DFT results

## Mo2Fe2N (P4/mmm)
MACE-MPA-0 (machine-learned potential) results
remark: without LO-TO splitting
highest optical phonon frequency at Γ: 495 cm^-1

## SrZn2P2 (P-3m1)
hybrid DFT (HSE06) results
theoretical band gap: 1.49 eV
experimental value: band gap = 1.7 eV (powder, diffuse reflectance)

## Sn5Se2Te3 (R-3m), +1.2% uniaxial strain along [0001]
DFT (r2SCAN) results
mean atomic volume: 30.3 Å3/atom

## ScCuS2 (P3m1), at 3 GPa
DFT (PBE) results
relative change in volume ΔV/V_0: -3.236 %

## ZrTi3O8 (Cmmm), +3% shear strain between [100] and [010]
RPBE results
remark: doubtful
electron effective mass: 1.04 m_e

## PtGe (F-43m)
DFT (PBE) results
theoretical band gap: 0.00 eV
experimental value: PtGe (B31, Pnma): band gap = 0 eV (a metal, no gap)

## Na2VNbO6 (Fm-3m)
MACE-MPA-0 (machine-learned potential) results
remark: without LO-TO splitting
highest optical phonon frequency at Γ: 890 cm^-1

## Na3Li2F5 (R-3m), +1.5% axial strain in the [0001] direction
DFT (PBEsol) results
remark: doubtful
directionally averaged hole effective mass (harmonic mean): 2.683 m_e

## NbFeCoSi (F-43m), +3% axial strain in the [110] direction
DFT (PBEsol) results
density ρ: 7.941 g/cm^3
average nearest-neighbor distance: 2.486 angstrom
shortest Fe nearest-neighbour distance: 2.488 angstrom
longest Fe–X distance (X = first-shell neighbor): 2.554 angstrom
mean lateral strain ε_lat: -0.953 %

## Os2B3C (Pmn21), under an applied pressure of 4 GPa
DFT (PBE) results
lattice parameter a: 2.835 angstrom
length of lattice vector b: 8.298 angstrom
unit-cell parameter c: 4.599 angstrom
density ρ: 13.04 g/cm^3
average nearest-neighbor distance: 1.870 angstrom
shortest B nearest-neighbour distance: 1.672 angstrom

## NbMo2CN2 (P-6m2)
PET-OMAD-S (machine-learned potential) results
C44: 196.0 GPa
Poisson's ratio (Hill): 0.255
longitudinal sound speed in the polycrystalline material: 8.143 km s⁻¹
shear sound speed (polycrystalline): 4.669 km s⁻¹
θ_D from elastic constants: 711.5 K

## YScAlN3 (P3m1), +1.6% uniaxial strain along [1-100]
DFT (PBE) results
mean lateral strain ε_lat: -0.409 %

## Co2Cu3 (R-3m), +0.5% (0001) biaxial strain
DFT (PBE) results
mean atomic volume: 11.6 Å3/atom

## Mg6S3Se2Te (Cm)
DFT (PBE) results
remark: doubtful: it includes the strain energy of another functional's geometry
formation enthalpy: -1.26 eV atom⁻¹

## Ni11Ge2Te4 (P4mm)
DFT (LDA) results
mean density of states in a window of roughly ±0.4 eV centred on E_F: 0.740 states/eV per atom

## LaMgGe (I41md), in the unit cell of LaAlGe
DFT (r2SCAN) results
mean density of states in a window of roughly ±0.2 eV centred on E_F: 0.751 states/eV per atom